{"formula": "Na2Zn2O3", "sg": "No. 14", "case": "under biaxial strain of -1.2% in the (100) plane", "xc": "r2SCAN meta-GGA", "directional harmonic mean hole mass ⟨1/mh*⟩⁻¹ [m0]": 0.783}
{"formula": "Hg2SSe", "sg": "P3m1", "case": "+2% biaxial strain in the (0001) plane", "xc": "DFT (PBEsol)", "mean atomic volume [Å^3/atom]": 27.9}
{"formula": "Sn5S3Se2", "sg": "No. 44", "xc": "MACE-MPA-0 (machine-learned potential)", "formation enthalpy [eV per atom]": -0.42}
{"formula": "BaCaTi2O6", "sg": "P4mm", "case": "-1% biaxial strain in the (001) plane", "xc": "DFT (PBE)", "a-axis lattice constant [Å]": 5.477, "lattice parameter c [Å]": 4.435, "density [g/cm3]": 4.607, "mean nearest-neighbor separation [Å]": 2.011, "shortest Ca nearest-neighbour distance [Å]": 2.358, "longest center-to-vertex distance in the Ca coordination polyhedron [Å]": 2.358}
{"formula": "chalcopyrite silver aluminum disulfide", "xc": "r2SCAN meta-GGA", "melting temperature [K]": 1346, "experiment": "melting point 1323 K"}
{"formula": "Ti4CN3", "sg": "No. 12", "xc": "r2SCAN meta-GGA", "mean atomic volume [Å^3/atom]": 9.7}
{"formula": "GaBPAs", "sg": "No. 156", "xc": "r2SCAN+D4", "mean atomic volume [Å^3/atom]": 16.7}
{"formula": "InB2P3", "sg": "No. 146", "case": "under biaxial strain of +2% in the (11-20) plane", "xc": "r2SCAN meta-GGA", "theoretical bandgap [eV]": 0.47}
{"formula": "CdZnSeTe", "sg": "R3m", "xc": "Stillinger-Weber (force field)", "lowest optical phonon frequency at Γ (imaginary shown as negative) [cm⁻¹]": 69.00}
{"formula": "LaYNi2S6", "sg": "P4/mmm", "xc": "PET-MAD-S 1.6 (machine-learned potential)", "mean atomic volume [Å^3/atom]": 17.9}
{"formula": "Ti2Ni2AlSb", "sg": "No. 160", "xc": "DFT (PBEsol)", "a-axis lattice constant [Å]": 4.067, "lattice parameter c [Å]": 20.05, "density [g/cm3]": 6.277, "mean nearest-neighbor separation [Å]": 2.437, "shortest Ti nearest-neighbour distance [Å]": 2.359, "longest center-to-vertex distance in the Ti coordination polyhedron [Å]": 2.950}
{"formula": "Os", "sg": "P63/mmc", "xc": "DFT (PBEsol)", "mean atomic volume [Å^3/atom]": 13.9, "experiment": "volume 13.98 Å³/atom (diffraction)"}
{"formula": "Ag4CuAl5", "sg": "No. 187", "case": "ε = -2.25% along [0001], all other strain components zero", "xc": "DFT (PBEsol)", "theoretical bandgap [eV]": 0.00}
{"formula": "Ga6O", "sg": "No. 166", "xc": "DFT (PBEsol)", "theoretical bandgap [eV]": 0.00}
{"formula": "LiNbO3 (LN)", "sg": "No. 12", "xc": "DFT-LDA", "formation enthalpy [eV per atom]": -2.89, "experiment": "LiNbO3 (hexagonal, R3c): formation enthalpy -1365.2 kJ/mol, or -2.8299 eV/atom (298 K)"}
{"formula": "GaAl5P5N", "sg": "No. 8", "xc": "DFT (PBE)", "density [g/cm3]": 2.741, "mean nearest-neighbor separation [Å]": 2.233, "a-axis lattice constant [Å]": 16.32, "b-axis length [Å]": 3.760, "lattice parameter c [Å]": 7.583, "lattice angle β of the conventional cell [degrees]": 103.5}
{"formula": "WCu", "sg": "No. 221", "xc": "rev-vdW-DF2", "electronic DOS in a window of about ±0.2 eV centered on the Fermi energy [states/eV per atom]": 1.105, "mean carrier speed at the Fermi energy [10⁵ m/s]": 4.046}
{"formula": "L10 FePt", "sg": "P4/mmm", "xc": "DFT-LDA", "magnetization M [μB/atom]": 1.53, "experiment": "net moment 1.7 μB/atom"}
{"formula": "SrSc2HfO6", "sg": "No. 44", "case": "under an applied pressure of 16 GPa", "xc": "DFT (PBEsol)", "directional harmonic mean hole mass ⟨1/mh*⟩⁻¹ [m0]": 1.088}
{"formula": "TiV3O8", "sg": "Imm2", "xc": "DFT (PBE)", "maximum spin magnetic moment on a single atom [Bohr magnetons]": 1.064}
{"formula": "Al2Te3", "sg": "P-3m1", "xc": "DFT (PBE)", "theoretical bandgap [eV]": 0.00, "experiment": "Al2Te3 (phase not stated): band gap 2.5 eV"}
{"formula": "Co4NiSi10", "sg": "R-3m", "xc": "r2SCAN meta-GGA", "formation enthalpy [eV per atom]": -0.42}
{"formula": "W2Zr2S5Se3", "sg": "No. 156", "xc": "vdW-DF-cx", "remark": "doubtful: it includes the strain energy of another functional's geometry", "formation enthalpy [eV per atom]": -1.07}
{"formula": "Na2ZnSe2", "sg": "No. 72", "xc": "DFT-LDA", "directional harmonic mean hole mass ⟨1/mh*⟩⁻¹ [m0]": 0.450}
{"formula": "orthorhombic nickel monosilicide", "sg": "No. 62", "case": "+3% equibiaxial strain in (001), other strain components zero", "xc": "DFT (PBEsol)", "theoretical bandgap [eV]": 0.00, "experiment": "unstrained NiSi (Pnma): band gap 0 eV (a metal, no gap)"}
{"formula": "TaWCN", "sg": "No. 25", "case": "under biaxial strain of -2% in the (001) plane", "xc": "DFT (PBEsol)", "longest center-to-vertex distance in the Ta coordination polyhedron [Å]": 2.208, "(001) out-of-plane strain [%]": 1.218}
{"formula": "Fe3CoNi2B6", "sg": "No. 38", "xc": "MACE-MPA-0 (machine-learned potential)", "Hill shear modulus [GPa]": 135.6, "polycrystalline Young's modulus (Hill) [GPa]": 343.1}
{"formula": "ZrPtSi", "sg": "Pnma", "xc": "SevenNet-l3i5 (machine-learned potential)", "mean atomic volume [Å^3/atom]": 16.6, "experiment": "volume 16.17 Å³/atom (295 K, diffraction)"}
{"formula": "MnAs (manganese arsenide)", "sg": "No. 194", "xc": "DFT-LDA", "magnetization M [μB/atom]": 1.20, "experiment": "saturation moment per atom 1.7 μB (hexagonal NiAs-type, single crystal, 0 K, magnetization)"}
{"formula": "MgZn4O5", "sg": "C2/m", "case": "+2.25% uniaxial strain along [001], other dimensions held", "xc": "r2SCAN meta-GGA", "electron effective mass [m0]": 0.24}
{"formula": "HgFeV3O10", "sg": "No. 12", "xc": "PBE+U", "mean atomic volume [Å^3/atom]": 14.1}
{"formula": "HfZrO4 (HZO)", "sg": "No. 14", "xc": "DFT (PBEsol)", "formation enthalpy [eV per atom]": -3.56}